Simulation summary

The (100) face of melilite-type Ba2CuGe2O7 (d_slab = 8.5 Å) was studied in HISS, where its net moment equals 0.08 μB per atom.
The (101) face of Br4CoCu2 (I-42m) (d_slab = 9.9 Å) was studied in HISS, where its net moment equals 0.43 μB per atom.
Within HSE06, a (100) slab of HfPt2ScSr (around 9 angstroms thick, outermost platinum swapped out for nickel) is found to have a net moment of 0.11 μB per atom.
CGa2Ti6 (Fm-3m) was studied in rev-vdW-DF2, where its net moment equals 0.22 μB per atom.
Within PBEsol, the (001) face of Fe4Mo (I4/mmm) (d_slab = 14.5 Å) is found to have a net moment of 1.81 μB per atom.
Within r²SCAN, Co4NbZr (F-43m) (remark: doubtful) is found to have a net moment of 0.84 μB per atom.
The (100) face of epsilon-FeHO2 (Pmn21) (d_slab = 8.3 Å) was studied in LDA, where its net moment equals 0.79 μB per atom.
The (101) face of Ni8P (I4/mmm) (d_slab = 9.4 Å) was studied in HSE06 (remark: doubtful: the cells may be in different spin or electronic states, so their differences needn't come from the stated change), where its net moment equals 0.72 μB per atom.
The (010) face of CuF4Na2 (P21/c) (d_slab = 13.8 Å) was studied in LDA, where its net moment equals 0.14 μB per atom.
CoSc3Zn2 (P4/mmm) was studied in r²SCAN, where its net moment equals 0.07 μB per atom.
The (100) face of Mn3NaO6 (C2/m) (d_slab = 9.4 Å) was studied in LDA+U, where its net moment equals 1.00 μB per atom.
The (100) surface of TaCo3 (I4/mmm) (3.6 Å film) was studied in r²SCAN, where its net moment equals 0.98 μB per atom.
Within r²SCAN, the (11-20) face of AgCoCu5 (R3m) (d_slab = 3.9 Å) is found to have a net moment of 0.27 μB per atom.
Within HSEsol, the (010) surface of MnCoAlB2 (Amm2) (7.2 Å film) is found to have a net moment of 0.81 μB per atom.
Within HSE06, the (10-10) face of Ni5Pd (P-3m1) (d_slab = 6.6 Å) (remark: doubtful: the cells may be in different spin or electronic states, so their differences needn't come from the stated change) is found to have a net moment of 0.77 μB per atom.
A (100) slab of CuRh2W (~8 Å slab cut parallel to {110} of the tetragonal parent structure, with Co occupying the outermost Cu sites) was studied in HSE06, where its net moment equals 0.42 μB per atom.
Ge2NdRh2 (I4/mmm) was studied in HSE06, where its net moment equals 0.76 μB per atom. When it is measured, the saturation moment per atom is 0.518 μB (in a saturating field, 4.2 K, extraction magnetometry).
The (100) face of Fe4Ge2Hf (P42/mnm) (d_slab = 6.9 Å) was studied in r²SCAN, where its net moment equals 1.57 μB per atom.
RuCo4Cu3 (Pmmm) was studied in SOGGA, where its net moment equals 0.96 μB per atom.
Within r²SCAN, the (100) face of CoNi2 (C2/c) (d_slab = 8.0 Å) is found to have a net moment of 1.12 μB per atom.
A (001) slab of MnSi2 (manganese disilicide) (~15 Å thick) was studied in r²SCAN, where its net moment equals 0.56 μB per atom.
The (001) surface of Pt2Ni (I4/mmm) (16.5 Å film) was studied in HSE06, where its net moment equals 0.58 μB per atom.
Within HSE06, a two-dimensional crystal of Br6CdMn2 (P-31m) (2 layers thick) is found to have a net moment of 1.11 μB per atom.
The (10-10) face of Co2Fe7 (P-3m1) (d_slab = 13.7 Å) was studied in optPBE-vdW, where its net moment equals 2.34 μB per atom.
PrCoGe3 (I4mm) was studied in r²SCAN, where its net moment equals 0.43 μB per atom.
The (110) face of CaO8V3 (C2/m) (d_slab = 4.7 Å) was studied in r²SCAN, where its net moment equals 0.08 μB per atom.
Within vdW-DF, a sheet of VPt3S4Se4 (Pm) (2 layers) is found to have a net moment of 0.08 μB per atom.
Within HSE06, a (100) slab of AgNiO2 (silver nickelate) (slab thickness of about 10 Å, indexed in the ordered cell, O atoms nearest the surface replaced with Se) (remark: doubtful: the k-mesh, or the interpolation on it, may be too coarse) is found to have a net moment of 0.33 μB per atom.
CoF6Pt (R-3) was studied in r²SCAN+rVV10, where its net moment equals 0.38 μB per atom.
Within r²SCAN, the (110) surface of Ti3CoPd2 (P4/mmm) (7.9 Å film) is found to have a net moment of 0.32 μB per atom.
Fe2AlCd11 (Cm) was studied in r²SCAN, where its net moment equals 0.34 μB per atom.
The (001) face of PtPu2 (Pnma) (d_slab = 9.2 Å) was studied in PBEsol, where its net moment equals 3.89 μB per atom.